Calculations on Al2Ga2N2PAs in Pm (1 + 1 superlattice) with revPBE+D3(BJ) yield a N(E) within ~0.4 eV of EF of 0.102 states/eV per atom.

With PBE+rVV10L, we obtain for a sheet of Bi2Se2Te (180°-twisted bilayer, Se-on-Bi stacking) an E_vac − E_CBM of 4.78 eV.

Calculations on KNaLi2Te2 in No. 49 (2/2 superlattice) with MACE-MPA-0+D3(BJ) (machine-learned potential) yield a heat of formation of -1.07 eV per atom.

Calculations on CsSnClI2 in Pmmm with GGA-PBEsol yield an electron band mass of 0.78 m0.

With DFT-LDA, we obtain for AlGaAsSb in No. 6 (3/3 superlattice) a ρ_calc of 4.816 g/cm3, a mean nearest-neighbor separation of 2.488 angstrom, an a of 7.170 angstrom, a unit cell dimension b of 4.162 angstrom, a unit-cell parameter c of 20.34 angstrom and a conventional unit cell angle β of 90.15 degrees.

With GGA-PBE, we obtain for PbMgSe2 in P63mc an electron band mass of 0.71 m0.

With GGA-PBEsol, we obtain for MgCdSe2 in No. 122 a heat of formation of -0.89 eV per atom.

Calculations on a sheet of ScSbSe2Te (two layers, turned 180°, Te over Se) with HSE03 (remark: doubtful: the smearing may have much effect on the result) yield an E_vac − E_CBM of 3.90 eV.

With SevenNet-l3i5 (machine-learned potential), we obtain for Ga2AlBN2As2 in No. 7 (2/2 superlattice) a Hill shear modulus of 27.03 GPa and a Young's modulus (Voigt–Reuss–Hill average) of 72.24 GPa.

With GGA-PBEsol, we obtain for CoNiGe4 in No. 123 a heat of formation of -0.24 eV per atom.

Calculations on Au with GGA-PBEsol yield a N(E) within ~0.4 eV of EF of 0.295 states/eV per atom, a polarization-averaged intraband plasma energy of 8.683 eV and a ⟨ρλ⟩ (orientational average) of 8.679 10⁻¹⁶ Ω m². Experimentally, Au (Fm-3m) has a plasma energy of 9.03 eV (Drude fit by eye to infrared optical constants).

With MACE-MPA-0 (machine-learned potential), we obtain for TiWC in No. 156 a Hill shear modulus of 110.9 GPa, a Young's modulus (Voigt–Reuss–Hill average) of 291.6 GPa, an elastic tensor component C11 of 450.2 GPa, an elastic tensor component C12 of 182.2 GPa, an elastic tensor component C13 of 152.4 GPa and an elastic tensor component C33 of 487.1 GPa.